Computed values

rhombohedral CuInAl₄S₈ [R3m] by Meep, on r²SCAN with the gap of HSE06 => WGP ER (λ = 193 nm) 33.6 dB, wire grid polarizer transmission (193 nm) 19 %
cubic Ta₃Zn [Fm-3m] by r2SCAN => formation energy per atom 0.14 eV/atom
orthorhombic BiTaO₄ by r2SCAN => r2SCAN electronic dielectric constant 5.41
L10 NiPt [P4/mmm], (100) surface by r²SCAN+rVV10 => surface energy σ 2.66 J m⁻²
Li2SnTeO6 [Pnn2] by r²SCAN, without spin-orbit coupling, over all directions => conduction-band effective mass 0.46 m0
γ-In₂Se₃ by r2SCAN => shear modulus G 13 GPa, elastic modulus (E) 33 GPa
chalcopyrite CuGaTe₂ by r2SCAN => compression modulus 55 GPa [lab value: bulk modulus = 51.5 GPa (from speeds of sound)]
monoclinic Ge₄SiS₆ [Cc] by HSE06, with r²SCAN's spin-orbit correction => calculated band gap energy E_g of the photodiode material 2.16 eV
orthorhombic Cs₃AuSn₄ [Pmmn] by Boltzmann equation in r²SCAN => off-diagonal share of the lattice thermal conductivity at 300 K from r2SCAN Boltzmann transport 15.23 %, κ_ph anisotropy (most conductive over least conductive direction) at T = 300 K in r2SCAN 2.5, r2SCAN phonon thermal conductivity κ_ph in the direction of poorest heat conduction at 300 K 0.24 W m⁻¹ K⁻¹, r2SCAN average phonon linewidth-to-frequency ratio at 300 K 5.8 %, direction-averaged lattice contribution to the thermal conductivity at 300 K from Boltzmann transport theory at the r2SCAN level 0.38 W m⁻¹ K⁻¹
monoclinic NaSb [P2₁/c] by strained cells' levels (r²SCAN, without spin-orbit coupling) => deformation potential constant for holes 0.8 eV
tetragonal MgTi₄N₅ [I4/m] by r2SCAN => r2SCAN logarithmically averaged phonon energy ħω_log 36.8 meV, defect-free London length λ_L with the r2SCAN functional 47 nm, clean-limit coherence length (r2SCAN) 237 nm, spread of SC gap Δ(k) over the FS, r2SCAN 57 %, electron–phonon coupling constant times mean square phonon energy in r2SCAN 962 meV²
orthorhombic ZnGeAsP [I2₁2₁2₁] by an optimally tuned hybrid (PBE-based) => tuned SR EXX fraction 24.9 %, mean-square spread of the Wannier orbital chosen for optimal tuning 3.41 Å²
tetragonal Mn₆RuRh [P4/mmm] by r2SCAN => largest local moment 3.74 μB, saturation magnetic polarisation J_s 0.86 T, unsigned degree of spin polarisation at E_F 13 %, energy advantage of parallel spin alignment over the best alternative arrangement -319 meV per magnetic atom
monoclinic Mn₅O₈ [C2/m], (001) surface plane by r²SCAN+U => surface energy σ 1.17 J m⁻²
monoclinic SbTe₅ [P2/m], (111) surface plane by r²SCAN+rVV10 => surface energy σ 0.30 J m⁻²
monoclinic Zn₃Sb₂ [C2/m] by r2SCAN => compression modulus 37 GPa
PbSb2O6-type CaSb₂O₆ [P-31m], temperature: 300, mass of: Ca, mass: 137.0 by Boltzmann equation in the hybrid HSE06, with Ca's mass set to 137 => κ_C/(κ_P + κ_C) at T = 300 K (phonon BTE, HSE06, mass substitution on one element) 1.86 %, relative contribution of four-phonon processes to the scattering of heat-carrying modes at 300 K, from the HSE06 Boltzmann transport equation with the atomic mass of one element modified 8.0 %, κ_L-weighted median phonon MFP at 300 K (HSE06 BTE, one element's atomic mass modified) 36.0 nm, a-axis phonon thermal conductivity κ_ph at T = 300 K from HSE06 Boltzmann transport with one element's mass artificially changed 12.47 W m⁻¹ K⁻¹, κ_L along b at 300 K (BTE, HSE06, one element's mass modified) 12.47 W m⁻¹ K⁻¹, lattice thermal conductivity along the c axis at 300 K (BTE, HSE06) with the atomic mass of one element altered 5.48 W m⁻¹ K⁻¹
tetragonal Ba₃In₂O₆ [I4/mmm] by perturbation theory (r²SCAN) => ε_∞ used in AMSET 4.2
orthorhombic Na₂GeO₃ [P2₁2₁2₁] by HSE06 => calculated band gap 4.65 eV
trigonal Ti₆ON₂ [P-31m] by anisotropic Eliashberg theory in r²SCAN => r2SCAN superconducting critical temperature from the anisotropic Eliashberg equations with any spin–orbit coupling (SOC) correction applied 0.8 K
Cd3BeS4 [Pmn21] by HSE06, on the structure from r²SCAN => high-frequency dielectric constant (HSE06) 5.14
B3 AlP by ensemble Monte Carlo (on r²SCAN's valleys corrected by HSE06) => drift velocity of electrons at 600 K in an electric field of 100 kV/cm 0.94 10⁷ cm/s
Pb2Sb2Te4S [P-3m1], temperature: 600, bands: hse06, doping: 19 by Boltzmann transport at a constant relaxation time (r²SCAN's bands fitted to HSE06's, without spin-orbit coupling) => thermoelectric power from the band structure alone for 10¹⁹ electrons/cm³ at 600 K -367 μV K⁻¹, electron conductivity effective mass at 600 K and a carrier concentration of 10¹⁹ cm⁻³ 0.21 m0, electron Fermi-surface complexity factor (carrier density 10¹⁹ cm⁻³, T = 600 K) 8.6, power factor S²σ at optimal electron doping at 600 K for a relaxation time of 10 fs 56.5 μW/(cm K²), n-type PF_max (best axis, 600 K, τ = 10 fs) 58.3 μW/(cm K²), peak σS² along the most favorable axis relative to σS² along the least favorable axis at equal n-type doping (600 K) 1.1
MnPd6Zn5 [Cmmm] by Meep, on r²SCAN => WGP ER (λ = 248 nm) 23.1 dB, wire grid polarizer transmission (248 nm) 44 %
orthorhombic Cu₃Se₂S [Cmcm], (010) surface plane by r2SCAN => surface energy σ 0.41 J m⁻²
monoclinic AsSe₂ [C2] by r2SCAN => formation energy per atom -0.10 eV/atom
tetragonal Nd₂Mn₃CuGe₄ [P-4m2] by r2SCAN (remark: 4f moments left out) => total magnetic moment per atom 0.00 μ_B/atom
Mg3HgO4 [Pmn21] by r2SCAN => highest principal lattice thermal conductivity (LTC) at 300 K from an r2SCAN phonon BTE calculation 13.10 W m⁻¹ K⁻¹
LaMoO4 [P21/c] by r2SCAN => total magnetic moment per atom 0.00 μ_B/atom
spinel ZnFe₂O₄ [Fd-3m] by HSE06 => calculated minimum direct energy gap 2.93 eV, density 5.32 g/cm³, signed distance to the hull of all other phases (positive above) -4 meV per atom [lab value: smallest direct gap = 2.33 eV (spinel, ceramic, optical, partially inverted spinel, diffuse reflectance), density = 5.21 g/cm³ (franklinite)]
triclinic Rb₂Pb₄O₇ [P-1], (1-10) surface plane by r2SCAN => surface energy σ 0.47 J m⁻²
orthorhombic In₅SnSb₃Te [C222₁] by r²SCAN+rVV10 => shear modulus G 20 GPa, elastic modulus (E) 52 GPa